{"compound": "Mg1 Na4 Se6 Si2", "space_group": "C2, #5", "system": "-3% [100] uniaxial strain", "method": "MS1", "electron effective mass [m_e]": 0.76}
{"compound": "delafossite ScCuO₂", "space_group": "R3̄m, #166", "method": "GGA-PBEsol", "volume [Å³/atom]": 12.6, "measured": "volume 12.75 Å³/atom (diffraction)"}
{"compound": "iron nickel arsenide (FeNiAs)", "space_group": "P6̄2m, #189", "system": "moments aligned in the same direction", "method": "WC", "remark": "doubtful", "volume [Å³/atom]": 12.4}
{"compound": "Al1 B2 Ga2 P5", "space_group": "R3m, #160", "method": "r²SCAN", "formation energy [eV/atom]": -0.30}
{"compound": "Cl5 La3 O4 Ti1", "space_group": "Pnma, #62", "system": "(100)-plane biaxial strain: -3%", "method": "r²SCAN", "volume [Å³/atom]": 18.9}
{"compound": "MgSc2SnO6", "space_group": "P-6m2", "method": "GGA-PBEsol", "volume [Å³/atom]": 11.9}
{"compound": "chromium copper zinc nitride (CrCu₂ZnN)", "space_group": "P4/mmm, #123", "system": "(001)-plane biaxial strain: -3%", "method": "r²SCAN", "remark": "doubtful", "volume [Å³/atom]": 11.5}
{"compound": "lead cadmium sulfide (PbCdS₂)", "space_group": "P3m1, #156", "method": "r²SCAN", "volume [Å³/atom]": 29.9}
{"compound": "sodium magnesium tin chloride (Na₂MgSnCl₆)", "space_group": "R3, #146", "method": "DD-r2SCANH", "theoretical smallest direct gap [eV]": 5.784}
{"compound": "V2CAs2", "space_group": "R-3m", "method": "rev-vdW-DF2", "volume [Å³/atom]": 14.8}
{"compound": "iron cobalt germanide (Fe₂CoGe)", "space_group": "F4̄3m, #216", "system": "-1% [001] uniaxial strain", "method": "GGA-PBEsol", "density [g/cm³]": 9.061, "mean distance to the nearest neighbour [Å]": 2.437, "shortest distance from Co to its first shell of neighbours [Å]": 2.437, "longest distance from Co to its first shell of neighbours [Å]": 2.437, "mean transverse strain [%]": 0.407}
{"compound": "magnesium mercury zinc telluride (MgHg₂Zn₃Te₆)", "space_group": "Pmm2, #25", "system": "P = 2 GPa", "method": "HSE", "lattice constant a [Å]": 4.408, "lattice constant b [Å]": 4.415, "lattice constant c [Å]": 18.81, "density [g/cm³]": 6.293, "mean distance to the nearest neighbour [Å]": 2.682}
{"compound": "Mn-Cu-Zn compound MnCu₃Zn₄", "space_group": "P4/mmm, #123", "system": "(100)-plane biaxial strain: +0.75%", "method": "PBEsol+DMFT", "theoretical band gap [eV]": 0.00}
{"compound": "C₂₂H₁₈N₂O₂S₄", "space_group": "P2₁/c, #14", "system": "P = 2 GPa", "method": "r2SCAN+D3(BJ)", "lowest optical phonon at the zone centre (negative if imaginary) [cm⁻¹]": 27.44}
{"compound": "dhcp Al", "space_group": "P6₃/mmc, #194", "system": "(0001)-plane biaxial strain: +1.5%", "method": "r²SCAN", "lattice constant a [Å]": 2.860, "lattice constant c [Å]": 9.169, "density [g/cm³]": 2.759, "mean distance to the nearest neighbour [Å]": 2.825, "shortest distance from Al to its first shell of neighbours [Å]": 2.825, "longest distance from Al to its first shell of neighbours [Å]": 2.860, "measured": "unstrained Al (Fm-3m): density 2.699 g/cm³ (298 K, hard drawn)"}
{"compound": "Ta2MoSe4Te2", "space_group": "P-6m2", "method": "r2SCAN+rVV10", "density [g/cm³]": 7.887, "mean distance to the nearest neighbour [Å]": 2.640, "lattice constant a [Å]": 3.480, "lattice constant c [Å]": 20.65, "mean distance from the Ta site to its 6 nearest neighbours [Å]": 2.603}
{"compound": "TlPbBr3", "space_group": "R-3c", "method": "LAK", "theoretical smallest direct gap [eV]": 2.938}
{"compound": "lithium uranium iron arsenide (LiUFe₄As₄)", "space_group": "Cmmm, #65", "method": "PET-OMat-S (machine-learned potential)", "remark": "without LO-TO splitting", "highest zone-center phonon [cm-1]": 333}
{"compound": "Sc-Ru-Co compound Sc₄RuCo", "space_group": "P4/mmm, #123", "system": "(001)-plane biaxial strain: +1.5%", "method": "mTASK", "magnetic moment [μB/atom]": 0.17}
{"compound": "beryllium oxide (BeO)", "space_group": "P4₂/mnm, #136", "system": "-2% [100] uniaxial strain", "method": "LDA", "hole mass (harmonic mean over directions) [m_e]": 1.374}
{"compound": "lutetium palladium antimonide (LuPd₂Sb)", "space_group": "Fm3̄m, #225", "method": "r²SCAN", "remark": "doubtful: the cell is unstable against strain in DFT", "elastic constant C11 [GPa]": 109.3, "elastic constant C12 [GPa]": 129.8, "elastic constant C44 [GPa]": 49.61}
{"compound": "C1 Cr3 P1", "space_group": "Cmcm, #63", "system": "without spin polarization", "method": "v2-sregTM", "theoretical band gap [eV]": 0.00}
{"compound": "Pt1 S3 Se3 Sn2", "space_group": "P3m1, #156", "method": "r2SCAN+rVV10", "electron effective mass [m_e]": 0.44}
{"compound": "Sc-Hf-Ti-Nb compound ScHfTi₅Nb", "space_group": "Amm2, #38", "method": "r²SCAN", "density [g/cm³]": 6.150, "mean distance to the nearest neighbour [Å]": 2.849, "lattice constant a [Å]": 4.693, "lattice constant b [Å]": 6.233, "lattice constant c [Å]": 10.26, "mean distance from the Nb site to its 12 nearest neighbours [Å]": 3.007}